When NiPd (space group C2/m) is calculated with PBE, the lowest ω_opt(Γ) (< 0 if imaginary) is 99.90 cm-1.
When ScNbO4 (scandium niobate) (space group Cmmm) is calculated with PBE (remark: without LO-TO splitting), the highest optical phonon frequency at Γ is 773 cm-1.
When ZrTiS4 (space group P-4m2) is calculated with LDA, the volume is 18.4 A^3/atom.
We ran MACE-MPA-0 (machine-learned potential) on Sr2ZrTiO6 (space group P4/mmm) and found that its G_H is 94.12 GPa, its Young's modulus (Voigt–Reuss–Hill average) is 236.2 GPa, its C11 is 286.9 GPa, its C12 is 112.0 GPa, its C13 is 85.93 GPa and its C33 is 304.6 GPa.
When WMo3Se5Te3 (space group P3m1) is calculated with HSE06@PBE, the calculated bandgap energy is 0.94 eV.
We ran PBEsol on Ru3Ni5Ge2Si2 (space group P3m1) (+0.8% biaxial strain in the (0001) plane) and found that its (0001) out-of-plane strain is -0.716 %.
When ZrS2 (space group P-3m1) (-1.5% biaxial strain in the (0001) plane) is calculated with PBEsol, the average electron effective mass is 0.47 mₑ.
We ran SevenNet-0 (machine-learned potential) on HgBe3S4 (space group Cm) and found that its lowest ω_opt(Γ) (< 0 if imaginary) is 48.96 cm-1.
We ran PBE on AuFeP (space group P-62m) and found that its volume is 15.4 A^3/atom.
We ran PBEsol on Sc3GaN4 (space group P4/mmm) and found that its bulk modulus K is 211 GPa.
We ran PBEsol on AuCu6 (space group R-3m) (-1% uniaxial strain along [0001]) (remark: doubtful) and found that its average Poisson strain is 0.297 %.
When Zr3SiO8 (space group P-43m) is calculated with HSE06@PBE, the calculated E_g^dir is 5.968 eV.
We ran PBE on VO2 (space group Pmc21) (+3% biaxial strain in the (001) plane) (remark: not the ground state) and found that its magnetization M is 0.00 Bohr magnetons per atom.
When KCoO2 (space group Cmme) ((110) biaxial strain, ε_∥ = +2%, ε_⊥ = 0) is calculated with PBEsol, the largest atomic spin magnetic moment is 2.547 μB, the total energy per atom referenced to zero strain is 4.940 meV/atom and the half-trace of the in-plane stress tensor (compression negative) is 2.962 GPa.
When V7Co6B2C6 (space group P6/m) is calculated with PBE, the calculated band gap on the k-point mesh, which may exceed the true gap (0 if below 0.1 eV) is 0.00 eV.
We ran LDA on CsKTe (space group F-43m) (same cell size and shape as CsKSe) and found that its bulk modulus K is 30 GPa.
We ran PET-OMat-S (machine-learned potential) on TiSi (titanium monosilicide) (space group Cmmm) (+4.5% (010) biaxial strain) and found that its total energy per atom referenced to zero strain is 16.13 meV/atom and its half-trace of the in-plane stress tensor (compression negative) is 3.259 GPa.
Experimentally, SnSe2 (P-3m1) has a volume of 25.74 Å³/atom (diffraction). We ran LDA on SnSe2 (space group I-42d) (remark: doubtful: it relaxed to a cell whose proportions differ from the given one's by over 8%) and found that its volume is 28.3 A^3/atom.
We ran optB86b-vdW on an atomically thin sheet of BiSbSe2Te (in-plane ε_xx = ε_yy = -1%) and found that its IP is 5.70 eV.
When SnPb5C4Ge2 (space group P3m1) is calculated with PBEsol, the DOS near E_F (about ±0.4 eV) is 0.241 states/eV per atom.
We ran Stillinger-Weber (force field) on CdHg3Se4 (space group P-43m) (-1.5% biaxial strain in the (001) plane) and found that its lowest ω_opt(Γ) (< 0 if imaginary) is 65.90 cm-1.
When Ni2MnSn (Fm-3m) is measured, the volume is 13.91 Å³/atom (diffraction). When Heusler Ni2MnSn is calculated with PET-OMat-S (machine-learned potential), the volume is 13.8 A^3/atom.
We ran PBE on a sheet of InSe and found that its electron affinity χ is 3.63 eV.
When BaPt5 (space group P6/mmm) is calculated with PBE, the volume is 19.7 A^3/atom.
When CeO2 (Fm-3m) is measured, the volume is 13.19 Å³/atom (295 K, diffraction). When ceria (CeO2) is calculated with SevenNet-0 (machine-learned potential), the volume is 13.6 A^3/atom.
We ran r2SCAN on Ti3S4Se2 (space group P-3m1) and found that its DOS(E_F) is 0.122 states/eV per atom.
When an atomically thin sheet of CoO2 (cobalt dioxide) (+0.8% in-plane uniaxial strain perpendicular to the shortest lattice vector) is calculated with PBEsol, the DOS near E_F (about ±0.2 eV) is 0.714 states/eV per atom, the spin polarization ratio near the Fermi energy is -78.39 %, the largest atomic spin magnetic moment is 0.762 μB, the total energy per atom referenced to zero strain is 0.507 meV/atom and the uniaxial membrane stress (negative in compression) is 0.978 N/m.
When SrPbTi2O6 (space group I-42m) is calculated with SevenNet-0 (machine-learned potential) (remark: without LO-TO splitting), the highest optical phonon frequency at Γ is 774 cm-1.
When HfSn3O8 (space group Cmmm) is calculated with PBE, the directionally averaged hole effective mass (harmonic mean) is 1.633 mₑ.
When Pb3STe2 (space group I4/mmm) is calculated with PBE (remark: doubtful: it includes the strain energy of another functional's geometry), the ΔH_f is -0.39 eV/atom.
When MgZnO2 (space group C2/c) is calculated with MACE-MPA-0 (machine-learned potential), the volume is 9.9 A^3/atom.
When GaY3N4 (space group P-43m) is calculated with PBE, the volume is 16.8 A^3/atom.